With r2SCAN+U, we obtain for CuSiO3 (space group Pnma) a magnetization M of 0.00 μ_B/atom.
With HSE, we obtain for BN (space group Pm) a calculated smallest direct band-gap energy Eg,dir of 2.11 eV, a mass per unit volume of 1.90 g/cm³ and a signed distance to the hull of all other phases (positive above) of 32 meV per atom. In experiments on BN (cubic (β), F-43m), the density is 3480 kg/m³. In experiments on BN (hexagonal (layered), P63/mmc), the smallest direct gap is 6.42 eV (film, 300 K, photocurrent excitation spectroscopy).
Calculations on LiMoOsIr (space group F-43m) with r2SCAN+rVV10 yield a shear elastic modulus of 120 GPa and a modulus of elasticity in tension of 313 GPa.
Calculations on HfNbO3N (space group P21) with r²SCAN yield an ε∞ (r2SCAN) of 6.46.